First-principles data

[vdW-DF-cx] Heusler Pd2HfGa: volume = 16.0 Å³/atom
[PBE0] spinel CuV2S4: volume = 17.4 Å³/atom
[PBE0] cubic LaTi2Al20 (Fd-3m, No. 227): volume = 17.1 Å³/atom; vs experimental value: volume = 17.52 Å³/atom (298 K, diffraction)
[GGA-PBEsol] TmPt3 (Pm-3m): volume = 16.4 Å³/atom; vs experimental value: volume = 16.48 Å³/atom (diffraction)
[r2SCAN-L] bismuthinite (Bi2S3) (Pnma): volume = 26.0 Å³/atom; vs experimental value: volume = 25.35 Å³/atom (diffraction)
[r2SCAN+U+rVV10] orthorhombic CuGeO3: volume = 11.6 Å³/atom; vs experimental value: volume = 11.98 Å³/atom (diffraction)
[LDA] AlB2-type YB2 (P6/mmm): volume = 11.6 Å³/atom; vs experimental value: volume = 11.98 Å³/atom (diffraction)
[r2SCAN+rVV10] orthorhombic Ba3Er2P4S16 (Pbcn, No. 60): volume = 24.5 Å³/atom; vs experimental value: volume = 24.56 Å³/atom (293 K, diffraction)
[PBE+D3] green phase BaGd2CuO5: volume = 14.1 Å³/atom; vs experimental value: volume = 14.16 Å³/atom (diffraction)
[AM05] orthorhombic CoP (Pnma, No. 62): volume = 11.0 Å³/atom; vs experimental value: volume = 11.66 Å³/atom (diffraction)
[GGA-PBE] rocksalt LuN: volume = 13.6 Å³/atom; vs experimental value: volume = 13.53 Å³/atom (diffraction)
[SCAN] trigonal PtSe2 (P-3m1, No. 164): volume = 22.9 Å³/atom; vs experimental value: volume = 20.18 Å³/atom (diffraction)